Simulation summary

* Zn4SSe2Te [Pmm2], +2% uniaxial strain along [100]: DFT (PBEsol) length of lattice vector a 4.101 Å, lattice parameter b 4.021 Å, c-axis lattice parameter 11.14 Å, calculated density 5.237 g/cm³, avg. NN distance rNN 2.436 Å, minimum distance from Zn to its nearest neighbors 2.368 Å
* theta-TaN [P-6m2], -3% biaxial strain in the (0001) plane: optB88-vdW (remark: without LO-TO splitting) highest optical phonon frequency at Γ 566 cm-1
* MnSiN2 [No. 33], under biaxial strain of +3.6% in the (001) plane: SevenNet-0 (machine-learned potential) average volume per atom 11.6 A^3/atom [lab value: unstrained MnSiN2 (Pna21): volume = 10.83 Å³/atom (diffraction)]
* SnSiO4 [P21], -0.5% biaxial strain in the (010) plane: rigid-ion Morse (force field) (remark: doubtful: it relaxed to a cell whose proportions differ from the given one's by over 8%) average volume per atom 14.4 A^3/atom
* PbGeSb2TeSe4 [No. 8]: PET-OMat-S (machine-learned potential) (remark: without LO-TO splitting) highest optical phonon frequency at Γ 202 cm-1
* InGa3Al2P6 [No. 8]: PET-OMAD-S (machine-learned potential) formation enthalpy -0.41 eV per atom
* Al2NP [No. 156]: PET-MAD-S 1.6 (machine-learned potential) bulk modulus B0 122 GPa
* Mn2AlB2 MAB phase: SevenNet-l3i5 (machine-learned potential) formation enthalpy -0.51 eV per atom